[SevenNet-l3i5 (machine-learned potential)] K2MgF4 (I4/mmm): cell volume per atom = 15.5 Å3/atom
[r²SCAN] AlB2-type hafnium diboride (#191), -0.8% [0001] uniaxial strain: cell volume per atom = 9.8 Å3/atom [experiment: unstrained HfB2 (P6/mmm): volume 9.90 Å³/atom (diffraction)]
[PBEsol] rock-salt calcium monosulfide (#225), at a pressure of 3 GPa: cell volume per atom = 21.4 Å3/atom [experiment: CaS (Fm-3m) at ambient pressure: volume 23.03 Å³/atom (diffraction)]
[rSCAN] tetragonal indium metal (#139): cell volume per atom = 26.3 Å3/atom [experiment: volume 25.49 Å³/atom (diffraction)]
[PET-OMat-S (machine-learned potential)] cubic Cs2AuSbCl6 (#225): cell volume per atom = 31.6 Å3/atom
[PET-OMat-S+D3(BJ) (machine-learned potential)] stishovite (SiO2) (P42/mnm): cell volume per atom = 7.9 Å3/atom [experiment: volume 7.75 Å³/atom (diffraction)]
[PBEsol] rhombohedral AlBAs2 (#160): cell volume per atom = 18.2 Å3/atom
[MACE-MPA-0 (machine-learned potential)] trigonal LaAl2Ge2 (#164), +1% [0001] uniaxial strain: cell volume per atom = 22.7 Å3/atom [experiment: unstrained LaAl2Ge2 (P-3m1): volume 22.43 Å³/atom (diffraction)]
[PET-OMat-S (machine-learned potential)] tetragonal SbGa2AlN4 (#115): cell volume per atom = 13.0 Å3/atom
[PBEsol] cubic LiPtGa2 (#225): cell volume per atom = 14.1 Å3/atom [experiment: volume 13.87 Å³/atom (diffraction)]
[optB88-vdW] B1 lanthanum monotelluride: cell volume per atom = 34.6 Å3/atom [experiment: volume 32.91 Å³/atom (diffraction)]
[rev-vdW-DF2] AlB2-type yttrium diboride: cell volume per atom = 12.1 Å3/atom [experiment: volume 11.98 Å³/atom (diffraction)]
[PBE+D3] rock-salt calcium monoselenide (#225), (001) in-plane biaxial strain of +1%: cell volume per atom = 26.3 Å3/atom
[MACE-MPA-0+D3(BJ) (machine-learned potential)] tetragonal ordered Sc0.25Ga0.25Al0.5N (#99): cell volume per atom = 9.5 Å3/atom
[PET-OMAD-S (machine-learned potential)] xenotime-type lutetium(III) phosphate: cell volume per atom = 11.7 Å3/atom [experiment: volume 11.40 Å³/atom (diffraction)]
[r²SCAN] cubic AuSn2 (#225): cell volume per atom = 25.3 Å3/atom [experiment: AuSn2 (Pbca): volume 23.88 Å³/atom (diffraction)]
[PBEsol] trigonal In2GaN3 (#164): cell volume per atom = 11.5 Å3/atom
[PET-MAD-S 1.6 (machine-learned potential)] rock-salt scandium monosulphide (#225), (111) in-plane biaxial strain of +3%: cell volume per atom = 18.3 Å3/atom [experiment: unstrained ScS (Fm-3m): volume 17.23 Å³/atom (diffraction)]
[PET-OMAD-S (machine-learned potential)] hexagonal SrSb (#189): cell volume per atom = 36.1 Å3/atom
[r²SCAN] AlB2-type niobium diboride: cell volume per atom = 9.2 Å3/atom
[RPBE+SOC] WC-type VN (P-6m2): cell volume per atom = 8.8 Å3/atom [experiment: VN (Fm-3m): volume 8.82 Å³/atom (293 K, diffraction)]
[SCAN] half-Heusler LiMgAs: cell volume per atom = 19.4 Å3/atom
[PBE] B2 ZrRu (Pm-3m): cell volume per atom = 17.4 Å3/atom [experiment: volume 17.16 Å³/atom (diffraction)]
[TPSS] rock-salt CaO (Fm-3m): cell volume per atom = 13.9 Å3/atom [experiment: volume 13.92 Å³/atom (298 K, diffraction)]